Calculated properties

- BC2O (Pmm2, orthorhombic): revPBE (remark: doubtful: it relaxed to a cell whose proportions differ from the given one's by over 8%) density of states N(E) averaged over approximately EF ± 0.2 eV 0.170 states/eV per atom, average Fermi velocity 6.015 10⁵ m/s
- K5NaSe3 (P-62m): PBE calculated electronic band gap 1.17 eV
- h-BN, uniaxially strained by -1% along [1-100]: vdW-DF-cx volume 8.7 A^3/atom [measured: unstrained BN (P63/mmc): volume 9.04 Å³/atom (diffraction)]
- PbO, 2D sheet, same cell size and shape as SnO: LDA (remark: doubtful: it relaxed to a cell whose proportions differ from the given one's by over 8%) lowest zone-center optical phonon frequency (negative if imaginary) 64.17 1/cm
- SrZrO3 (P4mm), at 5 GPa: PBEsol volumetric mass density 5.498 g cm⁻³, avg. NN distance rNN 2.144 Å, shortest distance between zirconium and a neighbouring atom 1.991 Å [measured: SrZrO3 (Pnma) at ambient pressure: density 5.45 g/cm³]
- HfZr (P-6m2, hexagonal): PBEsol lowest zone-center optical phonon frequency (negative if imaginary) 79.97 1/cm
- Cu2O (Pn-3m, cubic): PBE volume 13.3 A^3/atom [measured: volume 12.96 Å³/atom (diffraction)]
- TiZr2S4Se2, 2D sheet: r2SCAN direction-averaged hole mass mh (harmonic mean) 0.207 m_e
- CuZn2AlSe4 (I-42m, tetragonal): LDA lowest zone-center optical phonon frequency (negative if imaginary) 69.05 1/cm
- HfZrW3Ti3Si8 (Pmm2), +2.4% biaxial strain in the (001) plane: PBE volume 16.0 A^3/atom
- orthorhombic tridymite (SiO2) (C2221, orthorhombic), (100) biaxial strain, ε = -2.4%: non-SCC DFTB (tight binding) E_strain 4.846 meV/atom, mean in-plane stress σ∥ (positive = tensile) -2.416 GPa
- TiGeSi2N4O2 (P1, triclinic), uniaxially strained by -1% along [010]: PBE a-axis length 5.104 Å, lattice parameter b 5.455 Å, c lattice constant 5.542 Å, volumetric mass density 3.200 g cm⁻³, avg. NN distance rNN 1.711 Å, shortest bond length from Ge to its first coordination sphere 1.783 Å
- SnGe (P63mc, hexagonal), uniaxially strained by -1.2% along [0001]: LDA calculated electronic band gap 0.00 eV
- Zr3HfO8 (Pmm2, orthorhombic): WC effective mass of electrons 0.78 m_e
- BO2N (Pmm2, orthorhombic), same cell size and shape as BC2N: AM05 density of states N(E) averaged over approximately EF ± 0.2 eV 0.199 states/eV per atom, average Fermi velocity 3.144 10⁵ m/s
- InFeNP (Pmm2, orthorhombic): PBEsol density of states N(E) averaged over approximately EF ± 0.2 eV 0.497 states/eV per atom
- ScPb2TaO6 (Amm2): PBE volume 14.2 A^3/atom
- Co2PtNi (C2/m, monoclinic), (001) biaxial strain, ε = +3.6%: EAM (force field) volume 11.9 A^3/atom
- MnNiGeSn (F-43m, cubic): PBE volumetric mass density 7.524 g cm⁻³, avg. NN distance rNN 2.796 Å, a-axis length 6.457 Å, ⟨dNN⟩ (Ge site, 8-fold coordination) 2.796 Å
- hieratite (K2SiF6), +3% uniaxial deformation along [111], cell otherwise fixed: PBEsol (remark: without LO-TO splitting) highest optical phonon frequency at Γ 716 1/cm [measured: unstrained K2SiF6 (cubic, Fm-3m): highest zone-centre phonon 722 cm⁻¹ (powder, infrared and INS)]
- Sr3Hf2NbO9 (P4/mmm): SevenNet-0 (machine-learned potential) second-order elastic constant C44 61.42 GPa, isotropic Poisson ratio (VRH) 0.292, aggregate compressional wave velocity VP 6.322 km/s, isotropic aggregate VS 3.427 km/s, Debye temperature from elastic constants 471.6 K
- TiTaW2 (P4/mmm): PW91 density of states N(E) averaged over approximately EF ± 0.2 eV 1.246 states/eV per atom, average Fermi velocity 4.728 10⁵ m/s
- Ag2Ni3SbO8 (R-3m, rhombohedral): CHGNet 0.3.0 (machine-learned potential) (remark: without LO-TO splitting) highest optical phonon frequency at Γ 502 1/cm
- rutile VO2, uniaxially strained by -1.2% along [001]: PBE density of states N(E) averaged over approximately EF ± 0.2 eV 0.455 states/eV per atom, spin polarization ratio near the Fermi energy 93.49 %, largest local spin magnetic moment μ_spin 1.167 μ_B
- Zr2MoN3 (P-3m1, trigonal), uniaxially strained by -0.8% along [0001]: PBEsol volume 11.0 A^3/atom
- bismoclite (BiOCl), uniaxially strained by +1% along [001]: MACE-MPA-0+D3(BJ) (machine-learned potential) volume 18.7 A^3/atom [measured: unstrained BiOCl (P4/nmm): volume 18.49 Å³/atom (293 K, diffraction)]
- YLuAl2O6 (I-42m, tetragonal), at 20 GPa: r2SCAN volume 9.2 A^3/atom
- Ni3O4 (Fd-3m): PBEsol (remark: doubtful) density of states N(E) averaged over approximately EF ± 0.4 eV 0.508 states/eV per atom, largest local spin magnetic moment μ_spin 1.022 μ_B
- Sn2CO6 (C222, orthorhombic): r2SCAN0 calculated minimum direct energy gap 4.473 eV
- alpha-TiO (C2/m): LDA volume 10.2 A^3/atom [measured: volume 10.80 Å³/atom (diffraction)]
- Li2TiWF12 (R-3m, rhombohedral), (0001) biaxial strain, ε = -1.5%: PBE+D3(BJ) E_strain 1.991 meV/atom, mean in-plane stress σ∥ (positive = tensile) -0.855 GPa
- IrSi2 (Fm-3m), -2.4% uniaxial strain along [001]: r2SCAN lowest zone-center optical phonon frequency (negative if imaginary) 271.0 1/cm